compound; symmetry; functional; remark; E_f [eV atom⁻¹]; measured
Al3Cu2Rh; #164; r2SCAN+SOC; -; -0.6; -
BiIn4NP2; #156; DFT-LDA; -; 0.1; -
BCs2KP2; #139; r2SCAN meta-GGA; -; -0.4; -
InN4Sc2Y; #139; rSCAN; doubtful: it includes the strain energy of another functional's geometry; -1.5; -
AlCNiRh2; #123; HSE06 hybrid DFT; -; -0.4; -
Ag3Pt; #123; r2SCAN meta-GGA; -; 0.0; -
Ni5ZnSe; P4/mmm; TM; -; -0.1; -
beryllium monoxide; #136; r2SCAN meta-GGA; -; -3.0; BeO (P63mc): formation enthalpy = -609.4 kJ/mol (298 K, Kubaschewski thermochemical tables)
FrLuSe2; #194; PET-MAD-S 1.6 (machine-learned potential); -; -1.8; -
Hg3Sn2Se2Te3; R3m; MACE-MPA-0 (machine-learned potential); -; -0.2; -
SnGe5N8; Pm; DFT-LDA; -; -0.4; -
LaCuC2; Amm2; PET-OMat-S (machine-learned potential); -; 0.0; -